- tetragonal Ga2SnTe in I-42d: GW (G0W0@r2SCAN) calculated band gap 0.7 eV
- hexagonal Hf6FeGa2 in P-62m: r²SCAN density 12.19 g/cm³, energy above competing phases 33 meV/atom, cohesive energy 5.71 eV/atom, states at Fermi level 1.00 per eV per atom
- elpasolite Rb2KGaF6 in Fm-3m: derived from r2SCAN and from the RPA on formation and cohesion (on r2SCAN's orbitals) excess of the RPA's formation energy over the functional's 0.039 eV per atom
- monoclinic Nb2S in C2/m: r²SCAN volume 18 Å³/atom
- rhombohedral ScAlCO in R-3m: AFQMC on cohesion (against r2SCAN+rVV10) correction by AFQMC to the cohesive energy -0.23 eV per atom
- orthorhombic AgSbTe in Pnma: r2SCAN+rVV10 density 6.07 g/cm³, energy above competing phases 64 meV/atom, cohesive energy 2.84 eV/atom
- monoclinic MgSnF4 in C2: HSE06 calculated least direct gap 4.49 eV, calculated band gap with spin-orbit coupling 4.42 eV
- tetragonal V3S in P42/nbc: r²SCAN energy of formation -0.6 eV/atom
- GaSb(110) surface: r2SCAN+rVV10 surface energy 0.7 J/m2
- α-quartz SiO2 in P3221: the RPA on the volume (on r2SCAN's orbitals) volume by the RPA 12.63 Å³ per atom; vs experimental value: volume = 12.58 Å³/atom (diffraction)
- triclinic Bi4Ta2O11 in P-1: r²SCAN energy of formation -2.1 eV/atom
- monoclinic Ag3NiF6 in P21/c: r2SCANh largest atomic moment 1.67 μB, magnetisation 0.09 T, lead of parallel spins over the best other order 0.0 meV per magnetic atom
- orthorhombic Ba2ZnAs2 in Ibam: HSE06 calculated least direct gap 1.36 eV, calculated band gap with spin-orbit coupling 1.14 eV
- monoclinic ordered CdSnAs1.5P0.5(310) surface in C2: r2SCAN+rVV10 surface energy 0.8 J/m2
- orthorhombic RbCaI3 in Pnma: r²SCAN volume 43 Å³/atom
- wurtzite ZnO in P63mc: AFQMC on cohesion (against r2SCAN+rVV10) correction by AFQMC to the cohesive energy -0.13 eV per atom
- NiAs-type NbS in P63/mmc: r²SCAN net moment 0.0 μB/atom
- orthorhombic HfTa3Ga2(133) surface in Fmm2: r²SCAN surface energy 2.8 J/m2
- Ba6N3Br2F in C2/m: HSE06 calculated least direct gap 1.95 eV
- monoclinic FeO in C2/c, bands: r2scan: r²SCAN width W of the frontier d bands 5.28 eV, strongest hopping in the frontier d bands 0.307 eV, spread of the frontier d orbitals' levels 2.51 eV
- tetragonal La2WO6 in I-42m: PBE0 energy of formation -3.0 eV/atom; vs experimental value: La2WO6 (phase not stated): formation enthalpy = -2807 kJ/mol
- L10 FePd in P4/mmm: r²SCAN shear modulus 73 GPa, Young's modulus 193 GPa
- wurtzite AlN in P63mc: r²SCAN electronic permittivity by r2SCAN 4.20; vs experimental value: electronic permittivity = 4.6
- δ-NiIn in Pm-3m: r²SCAN volume 15 Å³/atom